AuLiS (Cmme, No. 67) by PBEsol → V/N 18.6 Å3/atom; vs lab value: AuLiS (Fddd): volume 18.69 Å³/atom (153 K, diffraction)
Al2WTi3 (P-3m1, No. 164) by r2SCAN+SOC → V/N 15.9 Å3/atom
PbSiO4 (P2221, No. 17) by MACE-MPA-0 (machine-learned potential) → V/N 19.0 Å3/atom
zinc-blende ZnSe (F-43m), -1% biaxial strain in the (110) plane by PET-MAD-S 1.6 (machine-learned potential) → V/N 22.4 Å3/atom; vs lab value: unstrained ZnSe (F-43m): volume 22.76 Å³/atom (diffraction)
Cu2SrO2 (I41/amd, No. 141) by PBEsol → V/N 14.3 Å3/atom
GaMn2Ti (Fm-3m, No. 225) by r2SCAN (remark: doubtful) → V/N 14.2 Å3/atom
GaAl6P4As3 (R3m, No. 160) by SevenNet-l3i5 (machine-learned potential) → V/N 21.9 Å3/atom
ZnAgPd2 (Fm-3m, No. 225), at p = 8 GPa by PET-OMAD-S (machine-learned potential) → V/N 14.0 Å3/atom
MgCdZn4Se2Te4 (C222) by PBEsol → V/N 27.7 Å3/atom
LuSr2PO6 (Fm-3m, No. 225) by r2SCAN → V/N 11.7 Å3/atom
Sc2Ag2SSe3 (C2, No. 5) by PET-OMat-S (machine-learned potential) → V/N 27.2 Å3/atom
Zr3ScAu4 (I4mm) by r2SCAN → V/N 19.9 Å3/atom